CuGaTe₂ [R3m, no. 160], Pd substitutional on Cu, 1/7 substitution | DFT (PBEsol) | a-axis length 4.248 angstrom | unit-cell parameter c 20.78 angstrom | mean dopant-site bond length (CN = 4) 2.582 angstrom | change in cell volume per atom 0.563 %
AlAs₂In₂Sb [P3m1, no. 156] | DFT (PBEsol) | G_VRH 25.77 GPa | VRH Young's modulus 66.83 GPa | elastic tensor component C11 91.22 GPa | elastic tensor component C12 38.69 GPa | elastic tensor component C13 31.89 GPa | elastic tensor component C33 106.0 GPa
Br₃CuRb(010) surface [Pbcn, no. 60], 12.2 Å thick layer | DFT-LDA (remark: not the ground state; doubtful) | workfunction 5.1 eV
WMoS3Se [P3m1], neutral Se-on-S antisite (site 3 of 3), 24-atom cell | r2SCAN+rVV10 | calculated largest E_g near the Fermi energy 0.948 eV | calculated occupied-unoccupied gap 0.948 eV
PdPt [P4/nmm], (100) surface, 4.1 Å film | DFT (r2SCAN) (remark: doubtful: it includes the strain energy of another functional's geometry) | E_surf 2.0 J/m^2
Mo₂W₅(100) surface [Fmmm, no. 69], 6.3 Å thick layer | DFT (r2SCAN) (remark: doubtful: the cells may differ in a second way, such as a distortion that only some of them made, so their differences needn't come from the stated change) | D(E) averaged from about 0.2 eV below to about 0.2 eV above E_F 0.731 states/eV per atom
CoNiGeSi3 [R3m], (11-20) surface, 7.6 Å film | DFT (PBEsol) | E_surf 1.5 J/m^2
ordered Hf₀.₅Ti₀.₅S₂ [P2/m, no. 10], atomically thin sheet, thickness of 2 layers | hybrid DFT (HSE06) | electron affinity 5.5 eV
ordered In₀.₇₅Ga₀.₂₅Se₀.₅S₀.₅ [P3m1, no. 156] | PBE+D3(BJ) | a-axis length 3.879 angstrom | unit-cell parameter c 16.33 angstrom
NbO₄Ru(100) surface [Cmmm, no. 65], 13.0 Å thick layer | MACE-MPA-0 (machine-learned potential) | E_surf 0.9 J/m^2
stishovite (SiO2) [P42/mnm], (001) surface, 4.0 Å film | DFT-LDA | electron affinity 5.1 eV; vs experimental value: SiO2 (amorphous): electron affinity 0.9 eV (300 K, approximate)
Al₂GaSe₅TeTl₃ [Cm, no. 8] | r2SCAN+D3(BJ) | mean interatomic distance between gallium and its 4 nearest neighbouring atoms 2.576 angstrom | mean interatomic distance between aluminum and its 4 nearest neighbouring atoms 2.474 angstrom
anti-rutile NTi₂ | DFT-LDA | D(E) averaged from about 0.4 eV below to about 0.4 eV above E_F 0.535 states/eV per atom
Sn2GeSi5 [R3m], As substituting for Si (site 5 of 5), 1 in 20 | DFT (PBEsol) (remark: doubtful: it includes the strain energy of another functional's geometry) | substitutional energy 0.2 eV
Ruddlesden–Popper Cs2CdCl4 [I4/mmm] | DFT (PBE) | atomic volume 35 A^3/atom; vs experimental value: volume 33.36 Å³/atom (diffraction)
In₃La(111) surface [Pm3̄m, no. 221], 5.4 Å thick layer | DFT (PBEsol) | D(E) averaged from about 0.2 eV below to about 0.2 eV above E_F 0.534 states/eV per atom